{"formula": "ReWS3Se", "sg": "P3m1", "xc": "r²SCAN+D3(BJ)", "net magnetization [μB per atom]": 0.15}
{"formula": "MgVF6", "sg": "Cm", "xc": "HISS", "maximum local spin moment [μ_B]": 0.828}
{"formula": "Ta3Al4", "sg": "Immm", "xc": "r2SCAN", "ρ_calc [g/cm^3]": 9.464, "mean nearest-neighbour distance [Å]": 2.637, "a-axis length [Å]": 2.846, "b-axis length [Å]": 4.440, "unit-cell parameter c [Å]": 18.07, "average distance from the Al site to its first coordination shell [Å]": 2.571}
{"formula": "SrGa2Te4", "sg": "Cccm", "xc": "r2SCAN", "effective mass of electrons [m_0]": 0.25}
{"formula": "MnCo2Ga3", "sg": "P4/mmm", "xc": "BEEF-vdW", "remark": "doubtful: it includes the strain energy of another functional's geometry", "formation energy from the elements [eV atom⁻¹]": -0.19}
{"formula": "ordered Ga0.2Al0.8P", "sg": "I-4m2", "case": "constrained to the GaAl4As5 lattice", "xc": "MACE-MPA-0 (machine-learned potential)", "G_Hill [GPa]": 41.31, "Young's modulus (Voigt–Reuss–Hill average) [GPa]": 99.10, "elastic constant C11 [GPa]": 115.9, "elastic constant C12 [GPa]": 14.99, "elastic constant C13 [GPa]": 34.21, "elastic constant C33 [GPa]": 95.82}
{"formula": "SrMgCr2O8", "sg": "I-4m2", "xc": "HSE06", "ρ_calc [g/cm^3]": 3.509, "mean nearest-neighbour distance [Å]": 1.754, "a-axis length [Å]": 7.217, "unit-cell parameter c [Å]": 6.248, "avg. NN distance at the Mg site (8 neighbors) [Å]": 2.401}
{"formula": "Ca2VO3", "sg": "Immm", "xc": "r2SCAN", "computed band gap [eV]": 2.20}
{"formula": "Fe2P2O7", "sg": "C2/m", "case": "-0.5% uniaxial strain along [010]", "xc": "HSE06", "volume per atom [Å³/atom]": 11.0, "observed": "unstrained Fe2P2O7 (P21/c): volume 10.37 Å³/atom (296 K, diffraction)"}
{"formula": "Mn2SnSe4", "sg": "I-42m", "xc": "r2SCAN", "lowest q = 0 optical phonon frequency ν_opt (minus sign if imaginary) [cm-1]": 60.80}
{"formula": "Cs2Te3", "sg": "Cmc2_1", "case": "-2% uniaxial deformation along [100]", "xc": "PBEsol", "effective mass of electrons [m_0]": 0.73}
{"formula": "C4H10", "sg": "P2_1/c", "case": "at 4 GPa", "xc": "mTASK", "remark": "doubtful", "orientationally averaged effective hole mass (harmonic average) [m_0]": 1.944}
{"formula": "UReB3", "sg": "P63/mmc", "case": "+1.2% biaxial strain in the (0001) plane", "xc": "SevenNet-l3i5 (machine-learned potential)", "remark": "without LO-TO splitting", "highest Γ-point phonon frequency [cm-1]": 852}
{"formula": "Cu2BiBSe4", "sg": "Ama2", "xc": "PET-OMat-S (machine-learned potential)", "lowest q = 0 optical phonon frequency ν_opt (minus sign if imaginary) [cm-1]": 29.63}
{"formula": "CS2", "sg": "P42/mnm", "case": "at 1 GPa", "xc": "HSE06+D3", "remark": "without LO-TO splitting", "highest Γ-point phonon frequency [cm-1]": 1549, "observed": "CS2 (Cmce) at ambient pressure: highest zone-centre phonon 1530 cm⁻¹ (ATR infrared)"}
{"formula": "LaScO3", "sg": "Imma", "xc": "WC", "computed band gap [eV]": 3.92, "observed": "LaScO3 (Pnma): band gap 6.0 eV (onset of optical conductivity)"}